- ZrTiGe2 (space group #59): WC theoretical VBM–CBM gap 0.00 eV
- BaSrTi2O6 (space group P4/mmm), +3.6% biaxial strain in the (110) plane: DFT (PBEsol) theoretical VBM–CBM gap 1.59 eV [expt.: Ba0.5Sr0.5TiO3 (alloy, Pm-3m): optical gap 3.2 eV (film, spin-coated at 8000 rpm on Si(100), annealed 850 C, reflectance Tauc plot)]
- wurtzite CdTe: GW (G0W0 from PBE) theoretical VBM–CBM gap 1.53 eV [expt.: CdTe (wurtzite, P63mc): band gap 1.53 eV (nanostructure, micro-photoluminescence)]
- Al4PAs3 (space group P3m1): HSE06@PBE theoretical VBM–CBM gap 2.32 eV
- Pb2STe (space group R-3m), -0.5% biaxial strain in the (11-20) plane: optB88-vdW theoretical VBM–CBM gap 0.69 eV
- NiCo2AgAl2 (space group #115): DFT-LDA theoretical VBM–CBM gap 0.00 eV
- KBiTiO4 (space group #129): AM05 theoretical VBM–CBM gap 2.27 eV
- Zr3SnS8, sheet: optB86b-vdW (remark: doubtful: so small a gap may close between the k-points) theoretical VBM–CBM gap 0.03 eV
- Ca2TiSbO6 (space group #123): LAK theoretical VBM–CBM gap 0.00 eV
- In3AlO6 (space group #146): HSE06@PBE theoretical VBM–CBM gap 3.54 eV
- Zn3SeTe2 (space group I-4m2): r2SCAN+rVV10+SOC theoretical VBM–CBM gap 1.35 eV
- NaScBi2As2 (space group #6), keeping the NaScBi2Sb2 lattice: AM05 theoretical VBM–CBM gap 0.00 eV
- wurtzite GaAs (space group P63mc), +3% biaxial strain in the (0001) plane, other dimensions held: HSE06 hybrid DFT theoretical VBM–CBM gap 0.60 eV [expt.: unstrained GaAs (phase not stated): band gap 1.43 eV (near room temperature)]
- orthorhombic SiSe2, (001) in-plane biaxial strain of +0.75%: rev-vdW-DF2 theoretical VBM–CBM gap 1.46 eV [expt.: unstrained SiSe2 (phase not stated): band gap 2.4 eV]
- AlBP2 (space group P-3m1): PBE+D4 theoretical VBM–CBM gap 0.00 eV
- GaN (space group #194), at p = 10 GPa: HSE06 hybrid DFT theoretical VBM–CBM gap 3.23 eV [expt.: GaN (hexagonal) at ambient pressure: band gap 3.4 eV (298 K, direct, approximate)]
- SiGe5N8 (space group Pm), +1.5% uniaxial strain along [001]: WC theoretical VBM–CBM gap 2.38 eV
- MgZn2Se3 (space group #44), [001] axis strained uniaxially by +3%: WC theoretical VBM–CBM gap 1.61 eV
- SnSi3O8 (space group C2): PBE0@PBE theoretical VBM–CBM gap 6.21 eV
- 3R-MoS2 (space group R3m), -3% biaxial strain in the (0001) plane, other dimensions held: GW (G0W0 from PBE) theoretical VBM–CBM gap 1.20 eV
- 6H-SiC (space group #186), (0001) biaxial strain, ε_∥ = +4.5%, ε_⊥ = 0: HSE06@PBE theoretical VBM–CBM gap 2.71 eV [expt.: unstrained SiC (6H, P63mc): band gap 3.0 eV (298 K)]
- Cs2Ba2Cl5Br (space group #65): DFT (PBEsol) theoretical VBM–CBM gap 4.48 eV
- In5Ga3Se8 (space group #156): HSE06@PBE theoretical VBM–CBM gap 1.02 eV
- Mg2ZnCl6 (space group #12), (100) in-plane biaxial strain of +2%: HSE06@PBE theoretical VBM–CBM gap 6.03 eV